{"compound": "hexagonal LiO", "system": "Ag_Li center (site 2 of 2), 1 of 16 replaced", "method": "LDA", "calculated largest spacing between adjacent energy levels near the Fermi level [eV]": 1.112, "calculated HOMO-LUMO energy gap ΔE_HL [eV]": 1.112, "lab value": "undoped LiO (P63/mmc): optical gap 3.0 eV (powder, 295 K, UV/Vis diffuse reflectance)"}
{"compound": "trigonal Cd5MgSTe5", "space_group": "P3m1", "method": "B1WC", "calculated largest spacing between adjacent energy levels near the Fermi level [eV]": 1.592, "calculated HOMO-LUMO energy gap ΔE_HL [eV]": 1.592}
{"compound": "Mg2FeTaO6", "space_group": "R3", "system": "neutral Ta-on-Fe antisite, 40-atom cell", "method": "r²SCAN+rVV10", "remark": "not the ground state", "calculated largest spacing between adjacent energy levels near the Fermi level [eV]": 1.714, "calculated HOMO-LUMO energy gap ΔE_HL [eV]": 0.000}
{"compound": "rhombohedral Cd5PbSe6", "space_group": "R3", "system": "S_Se center (site 2 of 4), 1 of 24 replaced", "method": "PBEsol", "calculated largest spacing between adjacent energy levels near the Fermi level [eV]": 0.458, "calculated HOMO-LUMO energy gap ΔE_HL [eV]": 0.458}
{"compound": "BaInTaO5", "space_group": "C2/c", "system": "neutral Ba vacancy, 32-atom cell", "method": "HSE06", "calculated largest spacing between adjacent energy levels near the Fermi level [eV]": 2.477, "calculated HOMO-LUMO energy gap ΔE_HL [eV]": 2.117, "net spin magnetization integrated over the cell [μB]": 2, "maximum atom-resolved spin moment [μB]": 0.602}
{"compound": "trigonal ordered In0.375Ga0.625Te0.125Se0.875", "space_group": "P3m1", "system": "Hg_Ga center (site 3 of 5), 1 of 15 replaced", "method": "HSE06+D3(BJ)", "remark": "doubtful", "calculated largest spacing between adjacent energy levels near the Fermi level [eV]": 0.819, "net spin magnetization integrated over the cell [μB]": 0.000, "maximum atom-resolved spin moment [μB]": 0.000}
{"compound": "trigonal ordered In0.625Ga0.375Se0.625S0.375", "space_group": "P3m1", "method": "HSE06+D3(BJ)", "calculated largest spacing between adjacent energy levels near the Fermi level [eV]": 1.366, "calculated HOMO-LUMO energy gap ΔE_HL [eV]": 1.366}
{"compound": "monoclinic ordered Cd0.5Hg0.5S0.25Se0.75", "space_group": "Pm", "system": "neutral V_Hg center (next to 4 Se), periodic cell with 32 atoms", "method": "r²SCAN", "calculated largest spacing between adjacent energy levels near the Fermi level [eV]": 0.546, "calculated HOMO-LUMO energy gap ΔE_HL [eV]": 0.000}
{"compound": "c-Hf3N4", "system": "Mn_Hf center, 1 of 12 replaced", "method": "PBE0", "remark": "doubtful: the moment doesn't fit the electron count, so bands are partly filled on this k-mesh", "calculated largest spacing between adjacent energy levels near the Fermi level [eV]": 0.790, "calculated HOMO-LUMO energy gap ΔE_HL [eV]": 0.000, "net spin magnetization integrated over the cell [μB]": 3.75, "maximum atom-resolved spin moment [μB]": 3.622, "lab value": "undoped Hf3N4 (cubic (c-Hf3N4), I-43d): band gap 1.8 eV"}
{"compound": "orthorhombic SnHgBaS4", "space_group": "Ama2", "method": "HSE06", "calculated largest spacing between adjacent energy levels near the Fermi level [eV]": 2.930, "calculated HOMO-LUMO energy gap ΔE_HL [eV]": 2.930, "lab value": "band gap 2.77 eV (powder)"}
{"compound": "Ca2SbAt", "space_group": "R-3m", "system": "Br substituting for At, 1 in 7", "method": "HSE06", "calculated largest spacing between adjacent energy levels near the Fermi level [eV]": 1.715, "calculated HOMO-LUMO energy gap ΔE_HL [eV]": 1.715}
{"compound": "orthorhombic Ba5P4", "space_group": "Cmce", "system": "K_Ba center (14-fold site), 1 of 20 replaced", "method": "r²SCAN+D4", "calculated largest spacing between adjacent energy levels near the Fermi level [eV]": 1.143, "calculated HOMO-LUMO energy gap ΔE_HL [eV]": 0.000}
{"compound": "monoclinic Lu2Si2O7", "space_group": "C2/m", "method": "r²SCAN+D3(BJ)", "calculated largest spacing between adjacent energy levels near the Fermi level [eV]": 5.334, "calculated HOMO-LUMO energy gap ΔE_HL [eV]": 5.334, "lab value": "optical gap 7.15 eV (10 K, exciton peak in synchrotron VUV luminescence excitation)"}
{"compound": "monoclinic La3NOS2", "space_group": "C2/m", "system": "Cl_S center (6-fold site), 1 of 8 replaced", "method": "HSE06", "calculated largest spacing between adjacent energy levels near the Fermi level [eV]": 2.716, "calculated HOMO-LUMO energy gap ΔE_HL [eV]": 0.000}
{"compound": "orthorhombic ordered In0.8Ga0.2N", "space_group": "Imm2", "system": "neutral V_N center (next to 4 In), periodic cell with 30 atoms", "method": "r²SCAN", "calculated largest spacing between adjacent energy levels near the Fermi level [eV]": 1.190, "calculated HOMO-LUMO energy gap ΔE_HL [eV]": 0.000, "lab value": "In0.8Ga0.2N (alloy, P63mc): band gap 0.98 eV (film, 10 K, photoluminescence)"}
{"compound": "trigonal GeSb4Se4", "space_group": "P-3m1", "system": "Si_Ge center, 1 of 4 replaced", "method": "revPBE0", "calculated largest spacing between adjacent energy levels near the Fermi level [eV]": 0.256, "calculated HOMO-LUMO energy gap ΔE_HL [eV]": 0.256}